[DFT-HSE06] BaHOBr in P63mc: calculated smallest direct gap = 5.849 eV
[mBEEF] K3In2Cl5 in I4/mmm, same cell size and shape as K3In2Br5: calculated smallest direct gap = 3.063 eV
[DFT (LDA)] InAlN2 in P-4m2, at 1.5 GPa: calculated smallest direct gap = 1.249 eV; vs experimental value: Al0.5In0.5N (alloy, wurtzite, P63mc): optical gap 2.56 eV (film, sputtered on sapphire, degenerate n-type 10^20-10^21 cm-3, Burstein-Moss shifted)
[DSH] Pb2BO3Br in P321: calculated smallest direct gap = 5.343 eV; vs experimental value: band gap 3.33 eV (UV absorption edge)
[MS2] GaSeI in C2/m, on the lattice of AlSeI: calculated smallest direct gap = 1.452 eV
[DFT-HSE06] cadmium carbodiimide in R-3m, (11-20) biaxial strain, ε = -1.5%: calculated smallest direct gap = 3.683 eV
[evGW@r2SCAN] MgCN2 in R-3m, +1% biaxial strain in the (0001) plane: calculated smallest direct gap = 7.341 eV
[DFT-r2SCAN] Mg3Hg2ZnS6 in P3m1: calculated smallest direct gap = 1.037 eV
[evGW0@r2SCAN] TiSi2C3 in P3m1, same cell size and shape as TaSi2C3: calculated smallest direct gap = 1.987 eV
[revPBE0] two-layer pseudowollastonite (monocalcium silicate) in C2/c, (001) biaxial strain, ε = +1%: calculated smallest direct gap = 7.477 eV
[HSEsol] TiOsCoGa in F-43m (remark: doubtful): calculated smallest direct gap = 0.632 eV
[OFR2] NaSbTe2 in R3m: calculated smallest direct gap = 1.155 eV; vs experimental value: NaSbTe2 (alloy, Fm-3m): band gap 0.47 eV